We ran GGA-PBE on Al2CuRh (P4/mmm) ((001) biaxial strain, ε = -2%) and found that its volume is 13.3 Å³/atom.

When IrRu3 (R-3m) is calculated with PET-OMat-S (machine-learned potential), the volume is 14.0 Å³/atom.

As measured, InCuO2 (R-3m) at ambient pressure has a volume of 13.60 Å³/atom (diffraction). When InCuO2 (I4mm) (external pressure of 8 GPa) is calculated with PBE+D3(BJ), the volume is 12.5 Å³/atom.

When Sn2SSeTe2 (P3m1) is calculated with r2SCAN+rVV10, the volume is 28.2 Å³/atom.